First-principles data

orthorhombic Hg4CdTe5 in Imm2 / r2SCAN-L (remark: doubtful: it includes the strain energy of another functional's geometry) / formation energy -0.20 eV atom⁻¹
orthorhombic TlV5 in Cmmm / HSE06 hybrid DFT / formation energy 0.10 eV atom⁻¹
tetragonal NiRhMo2 in I4/mmm / r2SCAN meta-GGA / formation energy -0.05 eV atom⁻¹
Ag2Zn4AlGaSe8 in Amm2 / PET-MAD-S 1.6 (machine-learned potential) / formation energy -0.75 eV atom⁻¹
orthorhombic SnPd2P in Pnma / PET-MAD-S 1.6 (machine-learned potential) / formation energy -0.41 eV atom⁻¹
rhombohedral Zn3Ni2Pd2 in R-3m / DFT (PBEsol) / formation energy -0.32 eV atom⁻¹
Ni5PdC2 in C2 / DFT (PBEsol) / formation energy 0.06 eV atom⁻¹
rhombohedral Cd5S4Se in R-3m / HSE06 hybrid DFT (remark: doubtful: it includes the strain energy of another functional's geometry) / formation energy -0.64 eV atom⁻¹
α-Cu2BaS2 / r2SCAN+D4 (remark: doubtful: it includes the strain energy of another functional's geometry) / formation energy -1.16 eV atom⁻¹
tetragonal AlAg4Sc5 in P4/mmm / DFT-LDA (remark: doubtful: it includes the strain energy of another functional's geometry) / formation energy -0.37 eV atom⁻¹
V2Ru3Ge2 in R3m / PET-OMAD-S (machine-learned potential) / formation energy -0.35 eV atom⁻¹
orthorhombic PbInPd in Ima2 / LAK / formation energy -0.26 eV atom⁻¹
MgAg2Cu in Fm-3m / SOGGA (remark: doubtful: it includes the strain energy of another functional's geometry) / formation energy -0.06 eV atom⁻¹
cubic Cd2RbKF6 in Fm-3m / AM05 / formation energy -2.34 eV atom⁻¹
Ta2Nb4CN5 in C2/m / DFT (PBEsol) / formation energy -1.20 eV atom⁻¹
tetragonal GaInZn2Sr in I4mm / PET-OMat-S (machine-learned potential) / formation energy -0.31 eV atom⁻¹
tetragonal Al4GaN5 in I-4 / HSE06 hybrid DFT / formation energy -1.30 eV atom⁻¹
triclinic Ag3Br2Cl2 in P-1 / DFT-LDA (remark: doubtful: it includes the strain energy of another functional's geometry) / formation energy -0.51 eV atom⁻¹
monoclinic MgAs2P2 in P2_1/c / SCAN+rVV10 (remark: doubtful: it includes the strain energy of another functional's geometry) / formation energy -0.30 eV atom⁻¹
In2GaAlS6 in C2/c / DFT (PBEsol) / formation energy -0.70 eV atom⁻¹
HgSiO3 in R-3c / MACE-MPA-0 (machine-learned potential) / formation energy -1.51 eV atom⁻¹
monoclinic PtZrSe2Te2 in Cm / r2SCAN-L (remark: doubtful: it includes the strain energy of another functional's geometry) / formation energy -0.79 eV atom⁻¹
tetragonal GaPt2Y2 in P4/mbm / TM (remark: doubtful: it includes the strain energy of another functional's geometry) / formation energy -0.94 eV atom⁻¹
Sc3Te2Se2 in C2/m / DFT (PBEsol) / formation energy -1.51 eV atom⁻¹
VCo3Se4 in P-43m / BEEF-vdW / formation energy -0.30 eV atom⁻¹
MoIr2Al in P4/mmm / r2SCAN meta-GGA / formation energy -0.68 eV atom⁻¹
MoPtNi2 in I-4m2 / BEEF-vdW (remark: doubtful: it includes the strain energy of another functional's geometry) / formation energy -0.15 eV atom⁻¹
zincblende beryllium polonide in F-43m / PET-MAD-S 1.6 (machine-learned potential) / formation energy -0.13 eV atom⁻¹
monoclinic Zr5Hf3C4S2O2 in Pm / SevenNet-l3i5 (machine-learned potential) / formation energy -1.53 eV atom⁻¹
Y2Cu2O5 in C2/m / DFT (PBEsol) / formation energy -2.25 eV atom⁻¹ [experiment: Y2Cu2O5 (Pna21): formation enthalpy = -2210 kJ/mol (powder, 298.15 K)]
monoclinic InSc2Cu3O6 in C2/m / r2SCAN meta-GGA / formation energy -2.16 eV atom⁻¹
double perovskite PtLa2MgO6 / r2SCAN+D3(BJ)-ATM / formation energy -2.80 eV atom⁻¹